Task: estimate the HSE06 result for mullite-type BiMn2O5 (at the r2SCAN+U geometry) (remark: on the structure from r²SCAN+U).
Answer: high-frequency relative permittivity 6.48

Task: estimate the PBEsol result for C14 ScMn2 (P63/mmc, no. 194).
Answer: lattice constant a 4.827 angstrom and lattice constant c 7.949 angstrom
Measurements on it find a = 5.032, c = 8.253 Å (powder).

Q: What does RPBE give for hexagonal Sc5Sn3 (P63/mcm, no. 193)?
A: The cell volume per atom is 24 A^3/atom.
Experimentally, Sc5Sn3 (P63/mcm) has a volume of 22.85 Å³/atom (diffraction).

Task: estimate the r²SCAN+D4 result for cubic metallic lithium (Li) (Im-3m, no. 229).
Answer: isotropic shear modulus 4.55 GPa, isotropic Young's modulus 12.2 GPa, ν_iso 0.345, elastic constant C11 14.3 GPa, elastic constant C12 12.5 GPa and elastic constant C13 12.5 GPa
As measured, Li (Im-3m) has a shear modulus of 4.3 GPa (bcc), a Young's modulus of 11.47 GPa (bcc, 83 K), a Poisson's ratio of 0.359 (bcc), a C11 of 13.42 GPa (bcc, single crystal, 298 K, adiabatic) and a C12 of 11.4 GPa (bcc, 298 K).